First-principles data

Ag5FBr4 (I4/mmm) by GFN1-xTB (tight binding) -> lowest optical phonon at the zone centre (negative if imaginary) -47.64 cm⁻¹
AlFe (Pm-3m) by MACE-MPA-0 (machine-learned potential) -> volume 12 Å³ per atom [measured: volume = 12.32 Å³/atom (diffraction)]
Ga4PAs2Sb (Pm) by DFT (PBEsol) -> shear modulus (Hill average) 39.51 GPa, Young's modulus (Hill average) 98.95 GPa, Poisson's ratio (Hill average) 0.252, Vickers hardness (empirical estimate) 5.966 GPa, longitudinal speed of sound in a polycrystal 4.811 km/s, transverse speed of sound in a polycrystal 2.770 km/s
Ni2PdPtGe4 (Pm), -2% uniaxial deformation along [001] by DFT (r2SCAN) -> density of states within about 0.2 eV of the Fermi level 0.271 states/eV per atom
Hf2SrBaO6 (Imm2), at 10 gigapascals by LAK -> calculated smallest direct gap 4.928 eV
Ti2LaKO6 (Amm2), +2% uniaxial deformation along [100] by DFT (PBE) -> calculated band gap 1.9 eV
Nb2O5 (I4/mmm) by HSE06@PBE -> calculated smallest direct gap 2.897 eV [measured: Nb2O5 (orthorhombic, Pbam): band gap = 3.5 eV]
Cu2HOI (Pnma) by DFT (PBEsol) -> bulk modulus 32 GPa
beta-Zr (Im-3m) by DFT (PBEsol) -> Young's modulus (Hill average) 30.06 GPa, Poisson's ratio (Hill average) 0.448 [measured: Zr (P63/mmc): Young's modulus = 94.5 GPa, Poisson's ratio = 0.331 (sound velocities)]
hexagonal YAlO3 (P63/mmc), -2.4% uniaxial strain along [1-100] by DFT (r2SCAN) -> mean transverse strain 0.783 %
TiSnBa2O6 (Fm-3m) by DFT (PBE) -> lattice constant a 8.198 Å, density 6.477 g/cm³, mean distance to the nearest neighbour 2.187 Å, shortest distance from O to its first shell of neighbours 1.996 Å, longest distance from O to its first shell of neighbours 2.103 Å
Ga3Al2NAs4 (R3m) by MACE-MPA-0 (machine-learned potential) -> lowest optical phonon at the zone centre (negative if imaginary) 42.47 cm⁻¹
CeOS (F-43m) by DFT (PBEsol) -> energy of formation -2.2 eV per atom
MoK3I6 (Fm-3m), same cell size and shape as K3MoBr6 by DFT (r2SCAN) -> mean distance to the nearest neighbour 2.978 Å, mean distance from the I site to its first shell of neighbours 2.691 Å
Ta3Hf (Cmmm), +3% uniaxial deformation along [001] by DFT (PBEsol) -> longest distance from Ta to its first shell of neighbours 3.470 Å, mean transverse strain -0.952 %
RbAsF6 (R-3) by DFT (r2SCAN) -> energy of formation -2.7 eV per atom
SnSi5C6 (P3m1), biaxial ε∥ = -4.5%, (0001) plane by RPBE (remark: doubtful: the gap is so narrow that the bands may be crossed or inverted) -> calculated band gap 0.1 eV
ReMoS3Se (P3m1) by hybrid DFT (HSE06) -> largest spin moment on one atom 0.479 μB
Ga2InN3 (I-4m2) by PET-OMat-S (machine-learned potential) (remark: without LO-TO splitting) -> top optical phonon 618 cm⁻¹
V6AlSb (Pm-3) by DFT (PBE) -> calculated band gap 0.0 eV
sinoite (Si2N2O), biaxial ε∥ = +1%, (001) plane by revPBE+D3(BJ) -> volume 12 Å³ per atom [measured: unstrained Si2N2O (Cmc21): volume = 11.81 Å³/atom (diffraction)]
wurtzite ZnSe (P63mc) by DFT (PBEsol) (remark: doubtful) -> static permittivity 10 [measured: ZnSe (F-43m): static permittivity = 9.2 (300 K)]
ordered MnS0.5Se0.5 (P3m1) by PET-OMat-S (machine-learned potential) (remark: not the ground state) -> volume 24 Å³ per atom
LuCsC2O6 (C2/c), -2% uniaxial deformation along [100] by HSE06@PBE -> calculated smallest direct gap 6.737 eV